Fe3Ni2 (R-3m) by MACE-MPA-0 (machine-learned potential) (remark: without LO-TO splitting) -> maximum zone-center phonon frequency (no LO-TO splitting) 251 1/cm
CsIrS2 (P6_3/mmc) by BEEF-vdW -> elastic constant C13 34.32 GPa, elastic constant C33 91.38 GPa, elastic constant C44 31.54 GPa, Voigt-Reuss-Hill Poisson ratio ν_VRH 0.254, isotropic aggregate V_P 4.090 km s⁻¹, S-wave velocity of the polycrystalline material 2.349 km s⁻¹
C12H8AgN5O3 (C2) by r2SCAN+D3(BJ)-ATM -> mean atomic volume 10.8 Å3/atom; vs expt.: volume 11.46 Å³/atom (293 K, diffraction)
RbUO3Cl (P2_1/m), under uniaxial strain of +1% in the [100] direction by DFT (PBEsol) (remark: without LO-TO splitting) -> maximum zone-center phonon frequency (no LO-TO splitting) 818 1/cm